Calculated properties

Measurements on unstrained HfO2 (monoclinic, P21/c) find a smallest direct gap of 5.61 eV (powder, 300 K, diffuse reflectance). Calculations on monoclinic HfO2 (P21/c) (+2% biaxial strain in the (001) plane, other dimensions held) with HSE06@PBE yield a calculated smallest direct gap of 5.851 eV.
With HSE06@PBE, we obtain for HgZn₃S₂Se₂ (No. 156) a calculated smallest direct gap of 0.961 eV.
Calculations on HfZrO₄ (No. 88) with PBEsol yield a calculated smallest direct gap of 4.243 eV.
As measured, unstrained Ta2O5 (Amm2) has a band gap of 4.0 eV (powder, diffuse reflectance). Calculations on Ta₂O₅ (No. 59) (+2.4% biaxial strain in the (001) plane, other dimensions held) with PBEsol yield a calculated smallest direct gap of 2.676 eV.
Experiment gives SnO2 (rutile, P42/mnm) at ambient pressure a band gap of 3.8 eV (powder, UV-vis-NIR diffuse reflectance). With GW (G0W0 from PBE), we obtain for rutile SnO₂ (No. 136) (at 12 GPa) a calculated smallest direct gap of 3.193 eV.
Calculations on novgorodovaite (CaCH₂O₃Cl) (-1.5% biaxial strain in the (001) plane, other dimensions held) with r2SCAN yield a calculated smallest direct gap of 4.096 eV.
With HSE06, we obtain for In₂Ga₃PAs₄ (No. 160) a calculated smallest direct gap of 0.826 eV.
Measurements on V2O5 (Pmmn) find a smallest direct gap of 2.3 eV (powder, diffuse reflectance). Calculations on orthorhombic V₂O₅ (No. 59) with PBE yield a calculated smallest direct gap of 1.994 eV.
With MS2, we obtain for a 2D sheet of Mo₂S₃Se (+2.4% biaxial strain in its plane) a calculated smallest direct gap of 1.347 eV.
With HSE06@PBE, we obtain for a sheet of InGaSSe a calculated smallest direct gap of 2.124 eV.
Measurements on ZnSe0.5Te0.5 (alloy, F-43m) at ambient pressure find a band gap of 2.3 eV. With HSE06@PBE, we obtain for Zn2SeTe (P3m1) (at 2 GPa) a calculated smallest direct gap of 1.439 eV.
With HSE06, we obtain for KLiSe (No. 129) a calculated smallest direct gap of 3.659 eV.
With LAK, we obtain for layered LiCoO₂ (No. 166) a calculated smallest direct gap of 2.293 eV.
As measured, AlGa2N3 (alloy, P63mc) has a band gap of 4.09 eV (film, photoluminescence peak). With PBE, we obtain for AlGa₂N₃ (No. 9) (-0.5% uniaxial strain along [100]) a calculated smallest direct gap of 2.596 eV.
With PBE, we obtain for ZrTi3O8 (Cm) (+1.5% shear strain between [001] and [010]) (remark: doubtful: the cells may differ in a second way, such as a distortion that only some of them made, so their differences needn't come from the stated change) a calculated smallest direct gap of 2.643 eV.
When CaF2 (fluorite, Fm-3m) is measured, the smallest direct gap is 11.7 eV (single crystal, Γ15-Γ1 interband transition, above exciton peak, reflection spectra). With GW (G0W0 from PBE), we obtain for CaF₂ (No. 26) a calculated smallest direct gap of 10.59 eV.
With PBEsol, we obtain for a 2D sheet of Sn₃V₂O₈ a calculated smallest direct gap of 2.166 eV.
Calculations on a 2D sheet of CdTeMoO₆ with HSE06@PBE yield a calculated smallest direct gap of 4.893 eV.
Calculations on TiSn₃S₈ (No. 166) (+2.25% biaxial strain in the (0001) plane) with HSE06 yield a calculated smallest direct gap of 1.327 eV.
When unstrained In6Se7 (P21/m) is measured, the smallest direct gap is 0.77 eV (300 K, microthermoreflectance). Calculations on In₆Se₇ (No. 11) (+2.4% biaxial strain in the (001) plane, other dimensions held) with r2SCANh yield a calculated smallest direct gap of 0.901 eV.
With HSE06@PBE, we obtain for Cs2AgInCl6 double perovskite (Fm-3m) (+2% uniaxial strain along [111]) a calculated smallest direct gap of 2.266 eV.
Calculations on Ge3Si3N8 (Imm2) with mBJ yield a calculated smallest direct gap of 3.402 eV.
When SiO2 (P42/mnm) is measured, the optical gap is 8.75 eV (single crystal, 290 K, optical absorption threshold). With r2SCAN+D3(BJ), we obtain for SiO₂ (No. 122) a calculated smallest direct gap of 6.673 eV.
Calculations on PbSiC₂ (No. 156) with GLLB-SC yield a calculated smallest direct gap of 0.467 eV.
In experiments on unstrained CdTe (cubic, F-43m), the band gap is 1.45 eV. With r2SCAN, we obtain for CdTe (-3% biaxial strain in the (001) plane) a calculated smallest direct gap of 1.147 eV.
With PBE+D3, we obtain for CdZnTe2 (R3m) (-2.4% biaxial strain in the (0001) plane) a calculated smallest direct gap of 0.637 eV.
With r2SCAN+rVV10, we obtain for GaBN₂ (No. 25) a calculated smallest direct gap of 2.636 eV.
As measured, AlN (F-43m) has a smallest direct gap of 5.93 eV (film, spectroscopic ellipsometry). With HSE06@PBE, we obtain for AlN (P-6m2) a calculated smallest direct gap of 2.805 eV.
In the lab, Cd0.75Hg0.25Te (alloy, F-43m) shows an optical gap of 1.03 eV (film, electrodeposited, annealed at 300 C, optical absorption). With HSE06@PBE, we obtain for Cd₃HgTe₄ (No. 215) a calculated smallest direct gap of 1.056 eV.
Calculations on Mg₃Zn₂CdS₃Se₃ (No. 157) (+1.2% uniaxial strain along [0001]) with HSE06@PBE yield a calculated smallest direct gap of 2.772 eV.
With HSE06, we obtain for WSe₃ (No. 113) a calculated smallest direct gap of 1.014 eV.
Calculations on SrAl₂TiO₆ (No. 44) (-3% biaxial strain in the (010) plane) with RPBE yield a calculated smallest direct gap of 2.231 eV.